Computed values

trigonal ordered Sn0.5Ge0.25Si0.25 in P3m1, no. 156, P-for-Si substitution (next to 4 Sn), on 1 of 8 sublattice sites by LDA => substitution energy 0.21 eV
rhombohedral ordered GaTe0.5Se0.5 in R3m, no. 160, 2D sheet, 4L by r²SCAN+D3(BJ) => calculated band gap 0.70 eV; vs measured: GaTe0.5Se0.5 (alloy, monoclinic, C2/m): band gap = 1.8 eV (nanostructure, photoluminescence)
AlBN2 in Cm, (010) surface, 5.4 Å film by HSE06@PBE => calculated smallest direct gap 3.493 eV
monoclinic PtHfS2Se2 in Pm, no. 6, 2D sheet, 1L nanosheet by r²SCAN+D3(BJ) => mean electron mass 0.40 m_e
(010) monoclinic CrF2 surface in P2_1/c, no. 14, film 4.6 angstroms in thickness by HSE => calculated band gap 2.67 eV
(100) tetragonal SnMg2SiN4 surface in I-4, no. 82, film 9.4 angstroms in thickness by PBE+D3 => ionization energy 5.27 eV
rhombohedral NiO in R-3m, no. 166, Cr-for-Ni substitution, on 1 of 14 sublattice sites by GGA-PBEsol => substitution energy -1.45 eV
4Hb-TaSe2, 2D sheet, 1L nanosheet by r²SCAN+D3(BJ) => density of states within about 0.2 eV of the Fermi level 0.580 states/eV per atom
monoclinic Ga6WTi in C2/m, no. 12 by GGA-PBE => calculated band gap 0.00 eV
tetragonal IrO2 in P4_2/mnm, no. 136, Al-for-Ir substitution, on 1 of 8 sublattice sites by r²SCAN => substitution energy -5.81 eV
monoclinic SnGe2N4 in P2_1/m, no. 11 by GGA-PBEsol (remark: doubtful) => hole mass (harmonic mean over directions) 4.968 m_e
Cs3HF2 in Immm, (001) surface, 19.2 Å film by HSE06@PBE => electron affinity 0.65 eV
AgNaBr2 in R-3m, I substituting for Br, 1 in 14 by PW91 => calculated widest gap near the Fermi level 2.353 eV, calculated gap between filled and empty levels 2.353 eV
LiInTe2 in P3m1, (11-20) surface, 9.2 Å film by GGA-PBE => calculated smallest direct gap 1.103 eV; vs measured: bulk LiInTe2 (chalcopyrite, I-42d): band gap = 1.46 eV
tetragonal Al2RhIrRu2Ti2 in I4mm, no. 107 by PET-MAD-S 1.6 (machine-learned potential) => volume 14.1 Å³/atom
ScVGe4 in F222, (110) surface, 4.4 Å film by GGA-PBE => mean distance to the nearest neighbour 2.605 Å, distance between the film's outermost nuclei 2.789 Å, shortest distance between two atoms 2.568 Å